With GGA-PBE, we obtain for Ni1 Pd1 Si2 [P2_1/m] (under biaxial strain of +3% in the (001) plane) a V/N of 14.1 Å3/atom.
With PET-OMAD-S (machine-learned potential), we obtain for LiSbSe2 [Cm] a V/N of 23.0 Å3/atom.
With PBE+D3(BJ), we obtain for Nb1 Se2 Sn1 Te2 [P-6m2] (3 GPa) a V/N of 23.6 Å3/atom.
With r2SCAN meta-GGA, we obtain for GdRu2Pb2 [I4/mmm] a V/N of 22.7 Å3/atom.
Calculations on Co4 Ge1 Ni1 [P-6m2] with MACE-MPA-0 (machine-learned potential) yield a V/N of 11.4 Å3/atom.
Calculations on Pb3 S1 Te2 [I4/mmm] (under biaxial strain of -0.8% in the (001) plane) with PET-OMat-S (machine-learned potential) yield a V/N of 32.3 Å3/atom.
Calculations on C1 Si1 Sn2 [R3m] (under biaxial strain of -1% in the (0001) plane) with PET-OMAD-S (machine-learned potential) yield a V/N of 20.6 Å3/atom.
In experiments on LuGa3 (Pm-3m), the volume is 18.11 Å³/atom (diffraction). With GGA-PBE, we obtain for LuGa3 [Pm-3m] a V/N of 18.8 Å3/atom.
Experiment gives unstrained Na1 O8 Ta3 (Ibam) a volume of 11.05 Å³/atom (diffraction). With SevenNet-0+D3(BJ) (machine-learned potential), we obtain for Na1 O8 Ta3 [Pmmn] ([010] axis strained uniaxially by -1.2%) a V/N of 14.2 Å3/atom.
With PET-OMat-S (machine-learned potential), we obtain for Ag5 Cl2 N1 [R-3m] a V/N of 20.1 Å3/atom.
When As1 Li3 (P63/mmc) is measured, the volume is 16.27 Å³/atom (diffraction). With MS2, we obtain for As1 Li3 [P6_3/mmc] a V/N of 15.8 Å3/atom.
With GGA-PBE, we obtain for Ge3 Pt4 Si1 [Pm] (under biaxial strain of -1.2% in the (001) plane) a V/N of 18.3 Å3/atom.
Calculations on C1 Hf1 Mo1 N1 [P3m1] with rev-vdW-DF2 yield a V/N of 10.9 Å3/atom.
With MACE-MPA-0 (machine-learned potential), we obtain for Co1 Mn1 Ni6 [C2/m] (under biaxial strain of -1% in the (001) plane) a V/N of 11.1 Å3/atom.
Calculations on Hf1 Re1 V1 [Imma] ([100] axis strained uniaxially by +2%) with PET-MAD-S 1.6 (machine-learned potential) yield a V/N of 16.6 Å3/atom.
Calculations on Br4 F1 Li5 [I4/mmm] with GGA-PBEsol yield a V/N of 19.1 Å3/atom.
Calculations on S1 Se3 W2 [P3m1] with vdW-DF-C09 yield a V/N of 19.5 Å3/atom.
With MACE-MPA-0 (machine-learned potential), we obtain for Mo1 Rh6 W1 [P-6m2] a V/N of 14.3 Å3/atom.
In the lab, Ni1 Zr1 (Cmcm) shows a volume of 16.65 Å³/atom (diffraction). Calculations on Ni1 Zr1 [Pm-3m] with GGA-PBEsol yield a V/N of 15.9 Å3/atom.
With GGA-PBE, we obtain for Au1 Cl3 Cs1 Cu1 [Ama2] a V/N of 32.0 Å3/atom.
With DFT-LDA, we obtain for L11 PtCu (under biaxial strain of -1% in the (0001) plane) a V/N of 12.9 Å3/atom.
With GGA-PBE, we obtain for S1 Se1 Ti2 [P-6m2] a V/N of 16.0 Å3/atom.
Calculations on Cu1 Fe1 Ir2 Ti4 [R-3m] with MACE-MPA-0 (machine-learned potential) yield a V/N of 14.6 Å3/atom.
With GGA-PBEsol, we obtain for Al1 Ga1 In1 O6 Sc1 [Cm] ([010] axis strained uniaxially by +3%) a V/N of 11.5 Å3/atom.